Calculated properties

Formula; Symmetry; Functional; Result; lab value
Br4Rb2Sn; Cmce, #64; r²SCAN+rVV10; formation energy from the elements -1.48 eV per atom; -
AsGeK; R3m, #160; HSE06+D3; "calculated minimum direct band gap 1.38 eV; density 4.01 g/cm³"; -
La3InAl2H18; P-3; r²SCANh; cell volume per atom 9.9 A^3/atom; -
Br6Cd2Hg; C2/m, #12; r²SCAN+rVV10 with independent particles and HSE06's gap, at long wavelengths; "IPA birefringence Δn(0) in the static limit 0.034; independent-particle refractive index in the long-wavelength limit 2.06"; -
As2Cs2Pb; Ibam, #72; HSE06; calculated VBM–CBM gap 1.29 eV; -
INO2Rb2; Cm, #8; r²SCAN+rVV10; formation energy from the elements -1.24 eV per atom; -
Li4Ni4Sb4Y3; P-43m, #215; r²SCAN; formation energy from the elements -0.70 eV per atom; -
Ca2Pd3Si; R-3m, #166; GGA-PBEsol; "ρ_el-ph (T = 300 K, lowest-resistivity direction) 7.78 uOhm cm; ratio of the largest to the smallest principal resistivity 2.29; Ziman resistivity ρ_e-ph at T = 77 K 1.79 uOhm cm; phonon-limited TCR at room temperature 0.37 % per K; Drude scattering time τ at room temperature 23.5 fs; Drude plasma frequency ω_p from PBEsol 4.09 eV"; -
CoCO3; R-3c; r²SCAN+U; "density 4.22 g/cm³; decomposition energy ΔE_d (compound minus competing phases) -152 meV per atom"; density 4.13 g/cm³ (288 to 298 K)
H2Li3; R-3m, #166; r²SCAN, for the best-conducting or the mean polarisation; "photon energy at which the interband ε_2 reaches 1 for the best-conducting or the mean polarization 2.81 eV; lowest plasmon energy (best-conducting or mean polarization) 2.12 eV"; -
WC-type niobium(III) nitride; -; GGA-PBEsol; "ρ_el-ph (T = 300 K, lowest-resistivity direction) 27.40 uOhm cm; ratio of the largest to the smallest principal resistivity 1.39; Ziman resistivity ρ_e-ph at T = 77 K 1.98 uOhm cm; phonon-limited TCR at room temperature 0.51 % per K; Drude scattering time τ at room temperature 57.2 fs; Drude plasma frequency ω_p from PBEsol 1.68 eV"; NbN (Fm-3m): plasma energy 7.17 eV (film, 295 K, Drude-Lorentz fit to published optical spectra)
B5CZr3; P-62m, #189; r²SCAN; calculated VBM–CBM gap 0.00 eV; -
Au4CaZn2; I4/mmm, #139; r²SCAN+rVV10; magnetization M 0.00 μB/atom; -
CsF4KSn; Pnma, #62; HSE06; calculated VBM–CBM gap 2.50 eV; -
chalcopyrite CdGeP2; I-42d; GGA-PBEsol; relative increase in κ_L of the isotopically pure crystal over natural abundance at room temperature in PBEsol 3.9 %; -
NNa3O3; Cmm2, #35; r²SCAN; calculated VBM–CBM gap 1.15 eV; -